{"formula": "CaSnO2", "sg": "P21/c", "case": "no spin", "xc": "r2SCAN meta-GGA", "formation enthalpy [eV per atom]": -2.31}
{"formula": "TaNb2N5", "sg": "C2/m", "xc": "r2SCANh", "net magnetic moment μ [μB/atom]": 0.00}
{"formula": "CuFeO2", "sg": "Pmc21", "xc": "HSE06 hybrid DFT", "V/N [Å³ per atom]": 11.9, "experiment": "CuFeO2 (R-3m): volume = 11.41 Å³/atom (diffraction)"}
{"formula": "RuB3", "sg": "I4/mmm", "xc": "r2SCAN meta-GGA", "mass per unit volume [g/cc]": 6.32, "decomposition energy (negative if stable) [meV atom⁻¹]": 312, "crystal binding energy relative to isolated atoms [eV per atom]": 6.14, "density of states at the Fermi level [per eV per atom]": 0.17}
{"formula": "CrWF7", "sg": "C2/c", "xc": "r2SCAN+U+rVV10", "formation enthalpy [eV per atom]": -2.77}
{"formula": "TiC6", "sg": "R-3m", "xc": "r2SCAN meta-GGA", "mass per unit volume [g/cc]": 3.30, "decomposition energy (negative if stable) [meV atom⁻¹]": 406, "crystal binding energy relative to isolated atoms [eV per atom]": 7.07, "density of states at the Fermi level [per eV per atom]": 0.15}
{"formula": "Nb4Mn2Ge", "sg": "Cmmm", "case": "double counting: fixed, bands: r2scan, kelvin: 600", "xc": "r2SCAN+DMFT at 600 K with a fixed double counting", "magnetic-ion contribution to the states at the poorer edge of the DMFT gap (0 if there is no gap or a wide band sets it) [%]": 0.00}
{"formula": "Nb2S5", "sg": "P21/m", "xc": "r2SCAN meta-GGA", "formation enthalpy [eV per atom]": -1.05}
{"formula": "C16TeS2", "sg": "P1", "case": "no spin", "xc": "r2SCAN+rVV10", "V/N [Å³ per atom]": 12.8}
{"formula": "W2Re3C5", "sg": "P-6m2", "xc": "r2SCAN meta-GGA", "mass per unit volume [g/cc]": 16.16, "crystal binding energy relative to isolated atoms [eV per atom]": 7.62, "density of states at the Fermi level [per eV per atom]": 0.31}
{"formula": "Co2VGe", "sg": "Fm-3m", "xc": "r2SCAN meta-GGA", "mass per unit volume [g/cc]": 8.55, "decomposition energy (negative if stable) [meV atom⁻¹]": 37, "crystal binding energy relative to isolated atoms [eV per atom]": 4.74, "density of states at the Fermi level [per eV per atom]": 0.73}
{"formula": "Co2PtB", "sg": "Cmcm", "xc": "r2SCAN meta-GGA", "mass per unit volume [g/cc]": 12.76, "decomposition energy (negative if stable) [meV atom⁻¹]": 99, "crystal binding energy relative to isolated atoms [eV per atom]": 5.45, "density of states at the Fermi level [per eV per atom]": 0.66}